Computed values

Calculations on HfNi₄Al₃ in P4/mmm with GGA-PBEsol yield a phonon-limited resistivity at 300 K of 22 μΩ cm.

Calculations on half-Heusler TiCoSb (under biaxial strain of +1.5% in the (001) plane) with GGA-PBEsol yield a hole mass (harmonic mean over directions) of 0.758 m_e, an energy relative to the unstrained cell of 6.775 meV/atom and a mean in-plane stress, positive in tension of 4.517 GPa. Experimentally, unstrained TiCoSb (half-Heusler C1b, F-43m) has a hole mass of 0.59 m_e (single crystal, light holes, ARPES).

Calculations on CsRb2TaSe4 in I-42m with GGA-PBEsol yield a hole mass (harmonic mean over directions) of 1.196 m_e.

With r²SCAN, we obtain for YGe2 in I4/mmm a lowest optical phonon at the zone centre (negative if imaginary) of 104.0 cm⁻¹.

With PET-OMAD-S (machine-learned potential), we obtain for InAl₅As₆ in R3 a shear modulus (Hill average) of 33.39 GPa, a Young's modulus (Hill average) of 85.57 GPa, an elastic constant C11 of 112.9 GPa, an elastic constant C12 of 47.83 GPa, an elastic constant C13 of 33.49 GPa and an elastic constant C33 of 131.6 GPa.

Calculations on Cd4S2SeTe in I-42m with r²SCAN (remark: doubtful) yield a static dielectric constant of 10.

With RS-DDH, we obtain for Rb2PdOSe in Imm2 (+3.6% shear strain between [010] and [001]) a calculated band gap of 2.6 eV.

With DFT-LDA, we obtain for BaGaAs in P3m1 an elastic constant C44 of 41.56 GPa, a Poisson's ratio (Hill average) of 0.276, a longitudinal speed of sound in a polycrystal of 3.717 km/s, a transverse speed of sound in a polycrystal of 2.067 km/s and an elastic Debye temperature of 228.9 K.

With r²SCAN, we obtain for In₃BiTe₄ in I4/mmm a volume of 32 Å³ per atom.

With r²SCAN, we obtain for Sr2Ru4Si2AsP in Amm2 (-2% uniaxial strain along [010]) a volume of 18 Å³ per atom.

With HSE06+D3(BJ), we obtain for Bi₂Se₂ICl in Cm a calculated band gap of 1.9 eV.

With GGA-PBEsol, we obtain for CaV2O6 in C2/m a volume of 15 Å³ per atom.